DFT results

crystal; space group; case; observed; method; result
hexagonal close-packed aluminum; -; -; Al (Fm-3m): volume 16.41 Å³/atom (diffraction); PBE; atomic volume 16.6 Å³ per atom
NaCl-type potassium iodide; -; -; band gap 6.2 eV (rocksalt); HSE06@PBE; calculated energy gap 4.83 eV
InBAsSb; Pm; -; -; PBE; formation enthalpy 0.24 eV atom⁻¹
W2MoO9; Cmmm; -; -; PET-OMAD-S (machine-learned potential); atomic volume 15.0 Å³ per atom
YZr2Ni3Al3; Imm2; +1.2% biaxial strain in the (001) plane; -; MACE-MPA-0 (machine-learned potential); "ΔE vs. the undeformed cell 2.669 meV per atom; average in-plane normal stress (+ tensile, − compressive) 2.083 GPa"
Tl3BiF6; Fm-3m; at 0.5 GPa; -; LDA; calculated energy gap 1.59 eV
ordered GaP0.6As0.4; Imm2; -; -; GFN1-xTB (tight binding); Debye temperature from elastic constants 335.7 K
Cd2ZnSTe2; P3m1; -; -; RPBE; "shear modulus (VRH average) 12.82 GPa; Young's modulus (Voigt–Reuss–Hill average) 34.43 GPa; stiffness matrix element C11 52.43 GPa; stiffness matrix element C12 28.29 GPa; stiffness matrix element C13 24.69 GPa; stiffness matrix element C33 68.70 GPa"
SrCaCo4O8; Imm2; -; -; PBE+U; formation enthalpy -1.87 eV atom⁻¹
In2PI; R3m; -; -; PBE+D3(BJ); atomic volume 33.8 Å³ per atom
AgNiF4; Cmmm; -; -; PBE; formation enthalpy -1.43 eV atom⁻¹
niobium phosphide; I41md; at 6 GPa; -; PBEsol; softest optical mode frequency at q = 0 (negative if unstable) 191.3 cm-1
germanium nitride; I-43d; -; -; HSE06@PBE; calculated minimum direct band gap 3.355 eV
Ba2LaTaO6; R-3; -; -; HSE06; calculated energy gap 5.18 eV
Ti5MoIr6; Pm; +1.5% biaxial strain in the (010) plane; -; PBEsol; atomic volume 14.9 Å³ per atom
CoPtNi2Si4; Pm; -1% uniaxial strain along [001]; -; optB88-vdW; near-Fermi-level density of states (DOS, window half-width ≈ 0.2 eV) 0.279 states/eV per atom
Au2TiMoO6; P4/mmm; -; -; PBE; softest optical mode frequency at q = 0 (negative if unstable) -230.7 cm-1
Ti3IrSi4; Pm; -0.5% biaxial strain in the (001) plane; -; r²SCAN; "unit-cell edge length a 4.890 Å; cell length b 3.740 Å; lattice parameter c 6.262 Å; theoretical density 6.500 g/cm3; mean NN distance 2.466 Å; distance from iridium to the closest atom in its first coordination shell 2.470 Å"
t-selenium; -; -; -; GLLB-SC; electron band mass 0.23 m_e
Ba2SrTi3O9; Cmmm; -1% biaxial strain in the (001) plane; -; r²SCAN; "ΔE vs. the undeformed cell 3.140 meV per atom; average in-plane normal stress (+ tensile, − compressive) -3.783 GPa"
titanium orthosilicate; F-43m; at 5 GPa; -; PET-OMat-S (machine-learned potential); atomic volume 20.1 Å³ per atom
Sc2S2Se; I-4m2; at 6 GPa; -; MACE-MPA-0 (machine-learned potential); atomic volume 22.5 Å³ per atom
ordered AlAs0.5Sb0.5; P3m1; -3% biaxial strain in the (0001) plane; -; PBEsol; "unit-cell edge length a 4.051 Å; lattice parameter c 6.996 Å; theoretical density 4.186 g/cm3; mean NN distance 2.493 Å; distance from antimony to the closest atom in its first coordination shell 2.576 Å; longest Sb–neighbour distance in the first coordination sphere 2.657 Å"
GeSi2; P3m1; -; -; PBEsol; atomic volume 20.8 Å³ per atom